formula & symmetry & system & theory & formation energy [eV/atom] & expt. \\
\hline
Zn$_{0.255}$Cd$_{0.745}$S & F$\bar{4}$3m, No. 216 & random alloy & DFT-r2SCAN & -0.84 & - \\
RhCaSr$_{2}$ & Cmcm, No. 63 & - & r²SCAN+rVV10 & -0.18 & - \\
Hf$_{3}$GeSi & P4/mbm, No. 127 & random alloy & DFT-r2SCAN & -0.80 & - \\
Zr$_{2}$YN$_{3}$ & I4/mmm, No. 139 & - & DFT-r2SCAN & -1.92 & - \\
AsSeBr & P2$_{1}$/m, No. 11 & - & r²SCAN+rVV10 & -0.29 & - \\
tennantite (Cu$_{12}$As$_{4}$S$_{13}$) & - & - & DFT-r2SCAN & -0.29 & formation enthalpy -674 kJ/mol (at 298 K, by electromotive force measurements) \\
Ta2V0.917Ni0.083O6 & P42/mnm & random alloy & r²SCAN+U & -3.01 & - \\
Mg$_{0.489}$Zn$_{0.511}$Te & F$\bar{4}$3m, No. 216 & random alloy & r²SCAN+rVV10 & -0.76 & - \\